Compound & Space group & System & Theory & Remark & Result & experimental value \\
\hline
FeZrSbO6 & P312, #149 & - & r²SCAN+U & - & shear modulus 104 GPa; Young's modulus 266 GPa & - \\
AgGa5Se8 & P-42m & (001) surface & r2SCAN & may be polar & surface energy 0.42 J/m2 & - \\
Fe2Co4GaSi & R-3m, #166 & - & r2SCAN & - & net moment 1.38 μB/atom & - \\
Li5Au6Ge & Immm, #71 & - & r2SCAN & - & volume 15.2 Å³/atom & - \\
Dy4S3 & R-3m, #166 & - & r2SCAN & - & phonon-limited resistivity at 300 K along the best direction in r2SCAN 42.13 μΩ cm & - \\
niobium indium carbide MAX phase & - & - & r2SCAN & - & density 8.21 g/cm³; energy above competing phases -48 meV/atom; cohesive energy 6.24 eV/atom; states at Fermi level 0.42 per eV per atom & density 8.3 g/cm³ (theoretical density from lattice parameters) \\
Cu2CdSiSe4 & I-42m, #121 & temperature: 600, bands: hse06, carriers: electrons, doping: 19 & r²SCAN's bands fitted to HSE06's (with spin-orbit coupling) & - & band gap of the bands used, in HSE06 with spin-orbit coupling 1.48 eV & - \\
Sc4GeSe3 & I4/mmm, #139 & - & r2SCAN & - & width of the hyperbolic range of photon energy 0.00 eV; chroma C* 1; lightness L* 65; redness a* -1; yellowness b* 0.0; least plasma energy over polarisations 3.49 eV & - \\
Na3HgBi & P21/m & - & r²SCAN+rVV10 & - & density 5.91 g/cm³; energy above competing phases 20 meV/atom; cohesive energy 1.73 eV/atom; states at Fermi level 0.11 per eV per atom & - \\
Ca3RhC4 & C2/m, #12 & (001) slab & PET-MAD & - & adsorption energy of whole H2O by a learned potential, which relaxed the structures -1.17 eV & - \\
BaMoTeO5F2 & P21/c, #14 & - & r2SCAN & - & calculated band gap 3.03 eV & - \\
Nb3Se4 & P63/m & - & LDA & - & volume 20.7 Å³/atom & volume 21.48 Å³/atom (diffraction) \\
rock-salt tin arsenide & Fm-3m, #225 & - & r2SCAN & - & volume 23.8 Å³/atom & - \\
BaCrF7 & P21/c, #14 & - & r2SCAN & - & calculated band gap 0.00 eV & - \\
Sr3Ta2O8 & C2/c, #15 & - & HSE06 & - & net moment 0.00 μB/atom & - \\
Hg4BeSe5 & I-4, #82 & start: HSE06 & GW (G0W0@HSE06) & - & calculated band gap 0.81 eV & - \\
Zn2AlO2N & Cmc21 & (100) surface & r2SCAN & - & ionization energy 5.79 eV & - \\
MgMoF6 & R-3, #148 & - & r2SCAN & the magnetic order is undecided & net moment 0.25 μB/atom & - \\
Pb3(BO3)2 & P-1, #2 & - & r²SCAN with independent particles and HSE06's gap, at long wavelengths & - & long-wave birefringence by independent particles 0.179; long-wave refractive index by independent particles 2.06 & - \\
TiNb3C4 & Cmmm, #65 & - & r²SCAN, from the Fermi surface & - & mean plasma frequency 6.29 eV & - \\
Mg2Ge3O8 & P4332, #212 & temperature: 300 & r2SCAN & - & lattice thermal conductivity along c at 300 K by the Boltzmann equation in r2SCAN 12.23 W/(m K) & - \\
GaS2 & P-1 & - & HSE06 & - & calculated least direct gap 2.15 eV; density 2.78 g/cm³; energy above competing phases 102 meV/atom & - \\
NbMo6 & R-3m, #166 & - & r2SCAN & - & net moment 0.00 μB/atom & - \\
PrSbTe & P4/nmm, #129 & - & r²SCAN, with independent particles & - & film's extinction coefficient k at 365 nm 2.05; film's refractive index n at 365 nm 3.01 & - \\
Cu2InGaS4 & I-42m, #121 & - & Boltzmann equation in r²SCAN & - & share of the lattice thermal conductivity that is tunnelling between modes at 300 K by the Boltzmann equation in r2SCAN 1.52 %; ratio of the best direction's lattice thermal conductivity to the worst's at 300 K by the Boltzmann equation in r2SCAN 1.23; lattice thermal conductivity in its worst direction at 300 K by the Boltzmann equation in r2SCAN 7.17 W/(m K); mean width of the phonons, as a share of their frequency, in r2SCAN at 300 K 2.2 %; mean lattice thermal conductivity in r2SCAN at 300 K 8.26 W/(m K) & - \\
MgHg2CdTe4 & I-42m, #121 & - & r2SCAN & - & electron-phonon coupling λ with 0.1 holes per atom in r2SCAN 0.30; logarithmic mean energy of the phonons that couple with 0.1 holes per atom in r2SCAN 5.1 meV; superconducting temperature by anisotropic theory with 0.1 holes per atom in r2SCAN 0.0 K; superconducting temperature with 0.1 holes per atom in r2SCAN 0.0 K & - \\
Ti4CrGe3 & P-31m, #162 & - & r2SCAN & - & largest atomic moment 1.75 μB; magnetisation 0.07 T; size of the spin polarisation at Fermi level 37 %; lead of parallel spins over the best other order 38 meV per magnetic atom & - \\
V2Si2O7 & Fd-3m, #227 & - & r²SCAN+rVV10 & - & energy of formation -2.84 eV/atom & - \\
MgBe2Te3 & Cc, #9 & - & Boltzmann equation in the hybrid HSE06 & - & share of the lattice thermal conductivity that is tunnelling between modes at 300 K by the Boltzmann equation in HSE06 0.69 %; ratio of the lattice thermal conductivity in HSE06 at 300 K in the best direction to that in the worst 1.08; lattice thermal conductivity in HSE06 at 300 K in the worst direction 15.42 W/(m K); mean width of the phonons, as a share of their frequency, in HSE06 at 300 K 0.5 %; mean lattice thermal conductivity at 300 K by the Boltzmann equation in HSE06 16.17 W/(m K) & - \\
CdTi3N2 & P63/mmc, #194 & (10-11) slab & r2SCAN & - & surface energy 1.83 J/m2 & - \\
Cd3BeS4 & Pmn21, #31 & (230) slab & r2SCAN & - & surface energy 0.44 J/m2 & - \\
Sr5Ti5O13 & P4/m, #83 & double counting: fixed, bands: r2scan, kelvin: 600 & r²SCAN+DMFT at 600 K with a fixed double counting & - & resistivity's change with a tenth of the assumed scattering rate 59 % & - \\